Computed values

r2SCAN meta-GGA predicts that HfZrGa2Sn4 [Cmmm, orthorhombic] (1 + 1 superlattice) has an average volume per atom of 21.5 Å³ per atom.
OFR2 predicts that MgCdHg2Se4 [Pmm2] (remark: doubtful: the gap is so narrow that the bands may be inverted) has a harmonic mean of the directional hole effective masses of 0.097 m₀.
r2SCAN meta-GGA predicts that NbVCr4 [Pmma] (2 + 2 superlattice) has a DOS within ~0.4 eV of EF of 1.103 states/eV per atom.
r2SCAN meta-GGA gives TiVN2 [R-3m, rhombohedral] (4 + 4 superlattice) a crystal density of 5.797 g/cm^3, a mean nearest-neighbour (NN) spacing of 2.079 Å, a unit cell dimension a of 2.954 Å, a c-axis length of 57.68 Å, a mean nearest-neighbour (NN) distance of titanium for a coordination number of 6 of 2.105 Å and a mean nearest-neighbour (NN) distance of vanadium for a coordination number of 6 of 2.069 Å.
HSE12s gives Fe2CoNi4W [P4/mmm] (1 + 1 superlattice) a theoretical VBM–CBM gap of 0.00 eV.
PET-OMat-S (machine-learned potential) predicts that IrCoGe [P4/nmm, tetragonal] has an E_f of -0.07 eV per atom.
GGA-PBEsol gives BaSrAu2Si2 [P-6m2, hexagonal] (4 + 4 superlattice) an E_f of -0.64 eV per atom.
RPA@r2SCAN gives ditungsten boride [I4/mcm, tetragonal] an E_f of -0.27 eV per atom. When W2B (I4/mcm) is measured, the formation enthalpy is -66.9 kJ/mol, or -0.231 eV/atom (tetragonal, 298 K).
GGA-PBEsol predicts that PdPtTe2 [P-6m2, hexagonal] (4 + 4 superlattice) has a theoretical VBM–CBM gap of 0.00 eV.
GGA-PBEsol gives V2Fe [I4/mmm, tetragonal] a magnetization M of 0.07 μB per atom.
PET-MAD-S 1.6+D3(BJ) (machine-learned potential) gives beta-RbCuC2 an average volume per atom of 24.3 Å³ per atom. As measured, it has a volume of 24.47 Å³/atom (diffraction).
SevenNet-0 (machine-learned potential) predicts that NaCuMnTeSe [P3m1, trigonal] (1 + 1 superlattice) has an elastic stiffness coefficient c44 of 9.87 GPa, a highest phonon frequency at q = 0 for the cell used in the calculation of 195.7 1/cm, a ν (Hill average) of 0.342, a speed of sound (longitudinal, polycrystalline) of 3.078 km s⁻¹, a vt (polycrystal) of 1.509 km s⁻¹ and a Debye temperature from elastic constants of 176.1 K.
r2SCAN+D3(BJ) gives CuAuS2F2 [P2/m, monoclinic] (1 + 1 superlattice) a mean nearest-neighbour (NN) distance of gold for a coordination number of 3 of 2.297 Å.
GGA-PBEsol predicts that Pt2Pd2Fe3Co3 [Pmn2_1, orthorhombic] (2 + 2 superlattice) has a mean nearest-neighbour (NN) distance of iron for a coordination number of 11 of 2.568 Å.
PET-OMat-S (machine-learned potential) gives ZrNbC [P3m1, trigonal] (1 + 1 superlattice) an E_f of -0.55 eV per atom.
PET-OMat-S (machine-learned potential) predicts that ScCuSi [Pnma, orthorhombic] has an E_f of -0.66 eV per atom.
mBJ gives MgYCuAs2 [P3m1] a harmonic mean of the directional hole effective masses of 0.287 m₀.
GGA-PBEsol predicts that indium niobate [P2_12_12, orthorhombic] has an average volume per atom of 12.1 Å³ per atom. In experiments on InNbO4 (P2/c), the volume is 11.96 Å³/atom (diffraction).
MACE-MPA-0 (machine-learned potential) predicts that FeCo2Pt2Pd3 [P4/nmm, tetragonal] (2 + 2 superlattice) has a Hill shear modulus of 79.41 GPa, a VRH Young's modulus of 210.1 GPa, a ν (Hill average) of 0.323, a speed of sound (longitudinal, polycrystalline) of 4.837 km s⁻¹, a vt (polycrystal) of 2.473 km s⁻¹ and a Debye temperature from elastic constants of 341.3 K.
GAM predicts that TaNbS [P4mm, tetragonal] (1 + 1 superlattice) (remark: doubtful: it includes the strain energy of another functional's geometry) has an E_f of -0.36 eV per atom.
WC predicts that NbPt3 [I4/mmm] has a DOS within ~0.4 eV of EF of 0.568 states/eV per atom.
PET-OMat-S (machine-learned potential) gives NbMoCN [P-3m1, trigonal] (2 + 2 superlattice) a Debye temperature from elastic constants of 739.6 K.
PET-OMat-S (machine-learned potential) gives Cu2SnSTe2 [Imm2, orthorhombic] a Hill shear modulus of 19.30 GPa, a VRH Young's modulus of 51.42 GPa, a highest phonon frequency at q = 0 for the cell used in the calculation of 258.8 1/cm, a ν (Hill average) of 0.332, a speed of sound (longitudinal, polycrystalline) of 3.697 km s⁻¹ and a vt (polycrystal) of 1.853 km s⁻¹.
r2SCAN meta-GGA gives Cd2ZnHgS4 [Pc] (2 + 2 superlattice) an E_f of -0.68 eV per atom.